Simulation summary

Within BEEF-vdW, LuPt2Ni (P4/mmm) is found to have a net magnetic moment of 0.1 μB/atom.

Within r²SCAN, AgNaVF$_{6}$ (F-43m) is found to have a net magnetic moment of 0.1 μB/atom.

Within DFT-LDA, CrPt$_{5}$P (P4/mmm) (AFM, alternating (110) planes) is found to have a net magnetic moment of 0.0 μB/atom.

Within BEEF-vdW, CoSi4O10 (P4/ncc) is found to have a net magnetic moment of 0.2 μB/atom.

VFeIr$_{2}$ (Pmmm) was studied in r²SCAN (remark: doubtful), where its net magnetic moment equals 0.7 μB/atom.

Within GGA-PBEsol, V$_{4}$Fe$_{4}$Zn$_{3}$Cu (I4mm) is found to have a net magnetic moment of 0.0 μB/atom.

Mg5PrY2 (I4/mmm) was studied in MS-B86bl, where its net magnetic moment equals 0.3 μB/atom.

Within HSE, NiVO$_{4}$ (P2/c) (-2.25% [010] uniaxial strain, lateral dimensions fixed) is found to have a net magnetic moment of 0.2 μB/atom.

Within HSE, Mn2AlB2 MAB phase (Cmmm) (spins parallel) is found to have a net magnetic moment of 0.2 μB/atom.

Ba2Mn2O5 (P4/mmm) was studied in r2SCAN-L (remark: not the ground state), where its net magnetic moment equals 0.9 μB/atom.

Within HSE, EuCu2Ga2 (P4/nmm) is found to have a net magnetic moment of 1.4 μB/atom.

Within GGA-PBEsol, W$_{4}$Fe (I4/m) (using the Cr$_{4}$Fe cell parameters) is found to have a net magnetic moment of 0.2 μB/atom.

HfZrVS6 (R3) (on the lattice of HfZrVSe6) was studied in rev-vdW-DF2, where its net magnetic moment equals 0.1 μB/atom.

CoC$_{4}$N$_{2}$H$_{4}$I$_{2}$ (Cmmm) was studied in r2SCAN+rVV10, where its net magnetic moment equals 0.1 μB/atom.

Fe$_{6}$Co (R-3m) (under 4.5 GPa pressure) was studied in BEEF-vdW, where its net magnetic moment equals 2.3 μB/atom.

Pb$_{2}$FeTaO$_{6}$ (P4/mmm) was studied in MS2 (remark: not the ground state; doubtful: the run may have ended in a false, metastable or unconverged electronic or spin state), where its net magnetic moment equals 0.1 μB/atom.

Ru$_{5}$Al$_{3}$ (Cmmm) was studied in mBEEF, where its net magnetic moment equals 0.0 μB/atom.

MnCdS$_{2}$ (P-4m2) was studied in r²SCAN (remark: not the ground state), where its net magnetic moment equals 1.2 μB/atom.

C$_{4}$H$_{14}$I$_{2}$CoN$_{2}$O$_{6}$ (P2$_{1}$/c) was studied in WC, where its net magnetic moment equals 0.1 μB/atom.

Within GGA-PBEsol, Co$_{2}$Fe$_{4}$Ni$_{3}$ (C2/m) (using the Co$_{2}$Pt$_{4}$Ni$_{3}$ cell parameters) is found to have a net magnetic moment of 1.8 μB/atom.

Within r2SCAN+rVV10, Ti2I5Br (Cm) is found to have a net magnetic moment of 0.2 μB/atom.

Within GGA-PBEsol, Hf$_{2}$MnPt$_{9}$ (P4/mmm) (AFM, alternating (001) planes) is found to have a net magnetic moment of 0.0 μB/atom.

NaVS2 (R3m) (-1% uniaxial strain along [11-20]) was studied in GGA-PBEsol (remark: not the ground state), where its net magnetic moment equals 0.5 μB/atom.

When LaCo5 (P6/mmm) is measured, the saturation moment per atom is 1.18 μB (CaCu5 type, 4.2 K). CaCu5-type LaCo5 (P6/mmm) was studied in GGA-PBEsol, where its net magnetic moment equals 1.1 μB/atom.

Within HSE, V$_{2}$Ni$_{12}$Si$_{7}$ (P-3) is found to have a net magnetic moment of 0.3 μB/atom.

CrAsS$_{4}$ (C2/m) (C2/m configuration 1 prior to optimization) was studied in rVV10, where its net magnetic moment equals 0.5 μB/atom.

RbMnBi (P4/nmm) was studied in DFT-LDA, where its net magnetic moment equals 0.0 μB/atom.

Within EV93, VSnS$_{3}$Se (Pm) is found to have a net magnetic moment of 0.2 μB/atom.

Within MVS, MnS2 (P-3m1) (+3.6% biaxial strain in the (0001) plane, other dimensions held) is found to have a net magnetic moment of 1.0 μB/atom.

Within GGA-PBEsol, ordered Co$_{2}$Ge$_{0.5}$Si$_{0.5}$ (P4/mmm) (using the Pt$_{4}$GeSi cell parameters) is found to have a net magnetic moment of 0.6 μB/atom.

Within r²SCAN, Ta2VFe3 (R-3m) (remark: doubtful) is found to have a net magnetic moment of 0.9 μB/atom.

Measurements on unstrained Ba3CoNb2O9 (P-3m1) find a saturation moment per atom of 0.14 μB (powder, in a saturating field, 0.64 K, high-field VSM). Within GAM, 1:2 ordered perovskite Ba$_{3}$CoNb$_{2}$O$_{9}$ (sheared by +2.25% between the [0001] and [11-20] axes) is found to have a net magnetic moment of 0.2 μB/atom.